DFT results

Q: What does r²SCAN give for ScNbO4 [I-4m2, No. 119]?
A: The volume is 13.2 A^3/atom.

Experiment gives MgAg (Pm-3m) a formation enthalpy of -36.9 kJ/mol (273 K, tin solution calorimetry).
Q: What does PBE give for B2 MgAg [Pm-3m, No. 221] (remark: doubtful: it includes the strain energy of another functional's geometry)?
A: The formation energy is -0.24 eV per atom.

Task: estimate the PBE result for the (11-20) surface of VBC [P-6m2, No. 187] (6.9 Å thick layer) (remark: doubtful: it includes the strain energy of another functional's geometry).
Answer: surface energy 1.52 J/m2

Q: What does HSE06+D3(BJ) give for the (11-20) surface of LiCl [P63mc, No. 186] (7.9 Å thick layer)?
A: The EA is 1.46 eV.

Q: What does r²SCAN+rVV10 give for neutral antisite Pb on the Ti sublattice (PbTi) in tetragonal PbTiO3 [P4mm, No. 99] (biaxially strained by +2% in the (001) plane, supercell of 40 atoms, pure-element chemical potentials)?
A: The defect formation enthalpy ΔH_f is 7.81 eV.

Task: estimate the PBEsol result for the (010) surface of ordered PbSe0.4Te0.6 [C2/m, No. 12] (9.5 Å thick layer).
Answer: calculated band gap E_g 0.74 eV

Experiment gives ZnTe (F-43m) an electron affinity of 3.53 eV.
Q: What does HSE06 give for the (110) surface of ZnTe [F-43m] (8.5 Å film)?
A: The EA is 2.84 eV.

Q: What does r²SCAN give for the (100) surface of ordered CdS0.5Se0.5 [P4/nmm, No. 129] (10.0 Å thick layer) (remark: doubtful: the gap is so narrow that the bands may be crossed or inverted)?
A: The calculated band gap E_g is 0.03 eV.

Task: estimate the PBE result for a neutral Li vacancy (VLi) (next to 4 As and 4 Li) in Li3As [Fm-3m, No. 225] (Li-rich environment, 64 atoms per supercell).
Answer: defect formation enthalpy ΔH_f 0.56 eV

Q: What does PBE give for the (100) surface of Co2NiCu [I4/mmm, No. 139] (5.1 Å thick layer)?
A: The density of states N(E) averaged over approximately E_F ± 0.2 eV is 1.343 states/eV per atom, the spin polarization near the Fermi level is -71.83 % and the largest local magnetic moment (spin contribution) is 1.860 μB.

Q: What does PBEsol+D3(BJ) give for a neutral Ge vacancy (next to 4 Si) in Sn2GeSi [P3m1] (32-atom cell)?
A: The density of states N(E) averaged over approximately E_F ± 0.4 eV is 0.229 states/eV per atom.

Task: estimate the HSE06@PBE result for a 2D slab of MoSeTe (remark: doubtful).
Answer: EA 3.69 eV

Q: What does LDA give for the (11-20) surface of Cr2SbTe [P-6m2, No. 187] (8.0 Å thick layer)?
A: The magnetic moment per atom is 1.51 μB per atom.

Task: estimate the PBE result for the (001) surface of Zr3CN2 [I4/mmm] (7.0 Å film).
Answer: electron work function 2.38 eV

Task: estimate the rev-vdW-DF2 result for a 2D slab of CrPS4 [C2/m, No. 12] (1 ML).
Answer: average nearest-neighbour interatomic distance 2.114 Å, thickness between the outermost atoms 3.677 Å, length of lattice vector a 7.211 Å and cell parameter along the b axis 10.86 Å

Q: What does GFN1-xTB (tight binding) give for NbW2MoS8 [Pmm2]?
A: The density of states N(E) averaged over approximately E_F ± 0.4 eV is 0.296 states/eV per atom.

In the lab, AlAs (F-43m) shows a volume of 22.67 Å³/atom (diffraction).
Q: What does PBEsol give for zincblende AlAs [F-43m, No. 216]?
A: The volume is 22.9 A^3/atom.

Task: estimate the PET-OMat-S (machine-learned potential) result for InN [F-43m, No. 216].
Answer: polycrystalline shear modulus in the Voigt-Reuss-Hill approximation 55.38 GPa, Hill-averaged Young's modulus 144.0 GPa, stiffness matrix element C11 162.9 GPa, stiffness matrix element C12 98.35 GPa, stiffness matrix element C44 79.49 GPa and ν_VRH 0.300

Q: What does PET-MAD-S 1.6+D3(BJ) (machine-learned potential) give for YAl5N6 [P2/m, No. 10]?
A: The formation energy is -1.47 eV per atom.

Q: What does PBE give for the (100) surface of ScInN2 [C2/m] (20.4 Å film) (remark: doubtful: it includes the strain energy of another functional's geometry)?
A: The surface energy is 0.74 J/m2.

Task: estimate the PW91 result for the (10-10) surface of Pt2Al3 [P-3m1] (14.6 Å film).
Answer: calculated band gap E_g 0.00 eV

Q: What does PBEsol give for neutral Li at an interstitial site (Li(i)) in willemite-II Si3N4 (N-rich environment, 28 atoms per supercell)?
A: The defect formation enthalpy ΔH_f is 4.13 eV.

In experiments on In0.75Ga0.25P (P63mc), the band gap is 1.6 eV (nanostructure, 10 K, photoluminescence assigned to band-to-band emission).
Q: What does r²SCAN give for ordered In0.75Ga0.25P [Pmm2, No. 25] (with +1.5% equibiaxial strain applied parallel to (001))?
A: The calculated largest eigenvalue gap in the neighborhood of the Fermi level is 1.154 eV and the calculated HOMO-LUMO gap is 1.154 eV.

Q: What does PBE give for a neutral Sn vacancy (VSn) (site 1 of 3) in ordered Sn0.5Si0.5C [P3m1, No. 156] (36-atom supercell) (remark: doubtful: the moment doesn't fit the electron count, so bands are partly filled on this k-mesh)?
A: The total spin moment per cell is 2.246 μB and the largest local magnetic moment (spin contribution) is 0.223 μB.

Task: estimate the PBE result for a neutral W vacancy (VW) in tetragonal WSi2 [I4/mmm, No. 139] (biaxially strained by +1% in the (001) plane, supercell of 27 atoms, tungsten-rich).
Answer: defect formation enthalpy ΔH_f 3.25 eV

When TaS2 (P63/mmc) is measured, the volume is 19.18 Å³/atom (diffraction).
Task: estimate the r²SCAN+D3(BJ)-ATM result for 2H-TaS2.
Answer: volume 19.8 A^3/atom

Q: What does PBEsol give for the (110) surface of tetragonal BaO2 [I4/mmm, No. 139] (8.0 Å thick layer)?
A: The surface energy is 0.44 J/m2.

Task: estimate the LDA result for a Ga dopant on a Si site (GaSi) (site 2 of 2) in NbSiC2 [P3m1, No. 156] (doped with 25% gallium).
Answer: density of states N(E) averaged over approximately E_F ± 0.4 eV 0.287 states/eV per atom

Q: What does r²SCAN give for Pd6Si2Ge [P-6, No. 174]?
A: The density of states N(E) averaged over approximately E_F ± 0.4 eV is 0.203 states/eV per atom.

In experiments on HfTiO4 (orthorhombic alpha-PbO2 type, disordered, Pbcn), the formation enthalpy is -2034 kJ/mol (powder, 298 K, oxide-melt solution calorimetry with tabulated oxide enthalpies).
Q: What does MACE-MPA-0+D3(BJ) (machine-learned potential) give for ordered Hf0.5Ti0.5O2 [P21/c, No. 14]?
A: The formation energy is -3.47 eV per atom.

Task: estimate the GW (G₀W₀@PBE) result for KNaSe [F-43m, No. 216].
Answer: calculated band gap E_g 3.35 eV

Q: What does HSE06@PBE give for the (010) surface of SnGeO4 [Cmmm] (10.0 Å film)?
A: The calculated smallest valence-to-conduction band gap at the same k-point is 2.270 eV.